{"compound": "ordered Mg0.5Zn0.5O", "space_group": "#115", "system": "uniaxial strain ∥ [001]: +2%", "method": "r2SCAN meta-GGA", "mean atomic volume [A^3/atom]": 11.8}
{"compound": "BaAg4As2", "space_group": "R-3m", "method": "AM05", "mean atomic volume [A^3/atom]": 21.5}
{"compound": "Sr3SSe2", "space_group": "#164", "method": "PET-MAD-S 1.6 (machine-learned potential)", "mean atomic volume [A^3/atom]": 29.7}
{"compound": "CsYSe2", "space_group": "#164", "method": "BLYP", "mean atomic volume [A^3/atom]": 35.1}
{"compound": "Fe3GaGe2", "space_group": "#65", "method": "SevenNet-l3i5 (machine-learned potential)", "mean atomic volume [A^3/atom]": 14.6}
{"compound": "SrPtGe3", "space_group": "Fmm2", "method": "HSE06 hybrid DFT", "mean atomic volume [A^3/atom]": 20.5}
{"compound": "ordered CdS0.4Se0.2Te0.4", "space_group": "#12", "method": "r2SCAN meta-GGA", "mean atomic volume [A^3/atom]": 24.1}
{"compound": "ferroelectric LiTaO3", "space_group": "R3c", "system": "at 10 GPa", "method": "PET-OMat-S (machine-learned potential)", "mean atomic volume [A^3/atom]": 10.1, "measured": "LiTaO3 (R3c) at ambient pressure: volume = 10.57 Å³/atom (293 K, diffraction)"}
{"compound": "ordered Ga0.75Al0.25P0.5As0.5", "space_group": "#160", "system": "ε_biax = +1% in the (11-20) plane", "method": "DFT-LDA", "mean atomic volume [A^3/atom]": 21.3}
{"compound": "Sc3AgGa5", "space_group": "P-62m", "method": "r2SCAN meta-GGA", "mean atomic volume [A^3/atom]": 17.8}
{"compound": "SrCa2Zr3N6", "space_group": "C2/m", "method": "HSE06 hybrid DFT", "mean atomic volume [A^3/atom]": 13.6}
{"compound": "EuMgZnAl", "space_group": "#216", "system": "under 1.5 GPa pressure", "method": "HSE06 hybrid DFT", "mean atomic volume [A^3/atom]": 21.8}